DFT results

NO2 in P-1, at 4.5 GPa by DFT (LDA) => calculated direct band gap 2.192 eV
monoclinic NiTlTe in #12, on the lattice of NiTlSe by DFT-HSE06 (remark: doubtful: it relaxed to a cell whose proportions differ from the given one's by over 8%) => N(E) within ~0.2 eV of EF 0.177 states/eV per atom
δ-GaSe in #186 by r2SCAN+D3(BJ) => calculated energy band gap 1.4 eV; vs measured: GaSe (P63mc): band gap 3.0 eV (film, 2 layers, 77 K, scanning tunnelling spectroscopy)
orthorhombic SrCu₂O₃ in #59, -3% uniaxial strain along [001] by PET-OMat-S (machine-learned potential) => volume per atom 13 Å³/atom